First-principles data

α-SnS in #62, phosphorus replacing sulfur, under +2.4% of biaxial strain in the (100) plane, 1 in 16; PET-OMat-S (machine-learned potential) (remark: doubtful: it includes the strain energy of another functional's geometry); substitution energy 1.45 eV
V₂CB, (110) surface slab, about 8 Å thick ({100} on the underlying cubic axes), with Nb for the outermost V; GGA-PBE; DOS near EF (about ±0.2 eV) 0.376 states/eV per atom
2H-WSSe, atomically thin sheet, 2 layers; HSE06@PBE (remark: doubtful); VBM depth below vacuum 5.88 eV
PdSe2 in Pa-3, Au substituting for Pd, 1 in 8; GGA-PBE (remark: doubtful: it includes the strain energy of another functional's geometry); substitution energy 0.91 eV
TiSSe in P63mc; PBE+D3(BJ); cell volume per atom 19.7 Å³/atom
triclinic Al₂Ga₄P₃As₃ in #1; GGA-PBEsol; bulk modulus K 78 GPa
TiO₂-II in #60; GGA-PBEsol; unit-cell edge length a 4.538 Å; cell length b 5.495 Å; cell parameter along the c axis 4.879 Å; ρ_calc 4.361 g/cm3; mean NN distance 1.867 Å; separation of the closest pair of atoms 1.867 Å; vs lab value: a = 4.531, b = 5.501, c = 4.906 Å (powder, on the paper's own axes), density 4.37 g/cm³ (srilankite)
L21 Co₂FeSi, neutral iron monovacancy, 32-atom cell; GGA-PBEsol (remark: doubtful); DOS near EF (about ±0.4 eV) 0.633 states/eV per atom; spin polarization ratio near the Fermi energy -29.50 %
hexagonal WS₂ in #194, gallium replacing tungsten, 25% Ga; PBE+D3(BJ); unit-cell edge length a 3.185 Å; cell parameter along the c axis 12.10 Å; mean dopant-site bond length (CN = 6) 2.397 Å; relative change in volume per atom 1.724 %
Cu3AgO2 in R-3m; GGA-PBE; hole effective mass (harmonic mean over directions) 0.588 m_e; GH 9.44 GPa; aggregate Young's modulus Y (VRH) 27.14 GPa; frequency of the highest optical mode at Γ in the computed cell 604.7 cm^-1; transverse sound velocity vt of the polycrystalline aggregate 1.234 km/s; θD^el 170.4 K
trigonal ordered Ge₁.₅Si₁.₅C in #156, neutral carbon monovacancy (next to 1 Ge and 3 Si), 32-atom cell, from the pure elements; PET-OMat-S (machine-learned potential); defect formation energy -1.90 eV
rhombohedral ordered Hg₀.₅Cd₀.₅Se₀.₅Te₀.₅ in #160, (11-20) face, 6.8 Å film; HSE; electron affinity 3.99 eV